Computed values

scheelite-type BaWO₄ in I4₁/a; GGA-PBEsol (remark: without LO-TO splitting); highest phonon wavenumber at q = 0 (without LO–TO splitting): 917 cm-1; vs measured: highest zone-centre phonon = 924 cm⁻¹ (scheelite, tetragonal, powder, Raman)
B2 CoAl in Pm3̄m; GGA-PBE; bulk modulus K: 179 GPa; vs measured: bulk modulus = 162 GPa
3R-CuInO₂; GW (G0W0@PBE); calculated band-gap energy: 1.46 eV
zinc-blende ZnSe in F4̄3m, at 1 GPa; GGA-PBEsol; average lattice thermal conductivity at 300 K: 20.95 W m⁻¹ K⁻¹; average κ_L at 300 K (isotopically pure): 22.07 W m⁻¹ K⁻¹; vs measured: ZnSe (sphalerite, F-43m) at ambient pressure: thermal conductivity = 19 W/(m K)
trigonal MgSc₂C₂ in P3̄m1; RPBE; average DOS within approximately ±0.2 eV of the Fermi level: 0.055 states/eV per atom
cubic SiP₂; RPBE; average DOS within approximately ±0.4 eV of the Fermi level: 0.125 states/eV per atom
B19 WIr in Pmma; r²SCAN; average DOS within approximately ±0.2 eV of the Fermi level: 0.588 states/eV per atom; average band velocity magnitude at E_F: 6.029 10⁵ m/s; directionally averaged bare plasma frequency: 6.731 eV; direction-averaged ρλ: 7.387 10⁻¹⁶ Ω m²
trigonal SnSi₃ in P3m1, -1.6% biaxial strain in the (0001) plane; vdW-DF-cx; strain energy: 6.699 meV per atom; mean biaxial stress (tension positive): -2.781 GPa